CrNi₆W (space group Pmm2), uniaxial ε_[010] = +2%, ε⊥ = 0
functional: DFT-r2SCAN
density of states within about 0.4 eV of the Fermi level: 0.869 states/eV per atom
largest spin moment on one atom: 2.736 μB

PtMn (space group P4/mmm), +3% biaxial strain in the (100) plane
functional: DFT-HSE06
remark: doubtful: the run may have ended in a false, metastable or unconverged electronic or spin state
density of states within about 0.4 eV of the Fermi level: 0.282 states/eV per atom

AlBeIrZr (space group P-43m)
functional: r2SCAN-L
density of states within about 0.4 eV of the Fermi level: 0.512 states/eV per atom

Nb₄S₃Te₅ (space group Cm)
functional: DFT-r2SCAN
density of states within about 0.4 eV of the Fermi level: 0.652 states/eV per atom

Nb₂ReS₈Zr (space group P3m1)
functional: rev-vdW-DF2
density of states within about 0.4 eV of the Fermi level: 0.605 states/eV per atom

Fe₂GeMnSi (space group Pm)
functional: DFT-HSE06
density of states within about 0.4 eV of the Fermi level: 0.345 states/eV per atom
spin polarisation near the Fermi level: -26.47 %
largest spin moment on one atom: 3.921 μB

Ni₇PtSn₈ (space group P-3m1), ε_[1-100] = -2.25%, uniaxial
functional: HISS
density of states within about 0.4 eV of the Fermi level: 0.322 states/eV per atom
energy relative to the unstrained cell: 3.189 meV/atom
uniaxial stress, positive in tension: -2.513 GPa

SSe₈TeZr₅ (space group P3m1)
functional: r2SCAN+D3(BJ)
density of states within about 0.4 eV of the Fermi level: 0.177 states/eV per atom

NiPt₂Si (space group Fmmm), constrained to the Pt₂NiGe lattice
functional: MS1
remark: doubtful: the average over energy may be far from the value at the Fermi level itself, and can even change the other way
density of states within about 0.4 eV of the Fermi level: 0.566 states/eV per atom

BiInSb₂Te₆ (space group C2), C2 chemical order, 58% hetero-pairs
functional: DFT-PBEsol
density of states within about 0.4 eV of the Fermi level: 0.455 states/eV per atom
energy relative to the Imm2 order with 67% unlike pairs: 0.430 meV/atom

iron monostannide (space group C2/m), in the ferromagnetic phase
functional: BEEF-vdW
density of states within about 0.4 eV of the Fermi level: 0.762 states/eV per atom
spin polarisation near the Fermi level: -40.05 %
largest spin moment on one atom: 2.091 μB
experiment: FeSn (P6/mmm): ordered moment = 1.85 μB (for Fe, at 100 K, by neutron diffraction, on a powder)

Au₄La₃Pb₄Y (space group C2/m)
functional: BEEF-vdW
density of states within about 0.4 eV of the Fermi level: 0.507 states/eV per atom

Ba₄O₁₂Ru₂TaZr (space group R-3m), +1% (0001) biaxial strain, out-of-plane dimension fixed
functional: r2SCAN+D3(BJ)
density of states within about 0.4 eV of the Fermi level: 0.226 states/eV per atom
spin polarisation near the Fermi level: -99.22 %
largest spin moment on one atom: 0.958 μB

Ba₃Ge₃Pb₂SbSr₃ (space group C2)
functional: r2SCAN+SOC
density of states within about 0.4 eV of the Fermi level: 0.492 states/eV per atom

CuNi₇PtRu₃ (space group Pmmm)
functional: DFT-r2SCAN
density of states within about 0.4 eV of the Fermi level: 1.601 states/eV per atom

CuMgO₂ (space group Cmme)
functional: TM
density of states within about 0.4 eV of the Fermi level: 0.280 states/eV per atom

Sc8Fe3RuPd4 (space group I4/mmm)
functional: MS0
density of states within about 0.4 eV of the Fermi level: 0.310 states/eV per atom

N₇Nb₄Zr₃ (space group R-3m), at p = 6 GPa
functional: DFT-r2SCAN
density of states within about 0.4 eV of the Fermi level: 0.395 states/eV per atom

Ir₂MgN₆ (space group Cmmm), constrained to the MgIr₂O₆ lattice
functional: DFT-r2SCAN
density of states within about 0.4 eV of the Fermi level: 0.532 states/eV per atom

AlIn₃Sb₄ (space group P-1), C2/m chemical order, 42% hetero-pairs
functional: optPBE-vdW
density of states within about 0.4 eV of the Fermi level: 0.570 states/eV per atom

AlGa₃Mg₂Pt₄ (space group Fmm2)
functional: DFT-r2SCAN
density of states within about 0.4 eV of the Fermi level: 0.337 states/eV per atom

Al₆NbZr (space group Amm2)
functional: DFT-r2SCAN
density of states within about 0.4 eV of the Fermi level: 0.483 states/eV per atom

C14H12N2Se4 (space group P-1)
functional: HSE06+D3(BJ)
density of states within about 0.4 eV of the Fermi level: 0.064 states/eV per atom

InN₂Zr₃ (space group P6₃/mmc), at p = 16 GPa
functional: DFT-r2SCAN
density of states within about 0.4 eV of the Fermi level: 0.440 states/eV per atom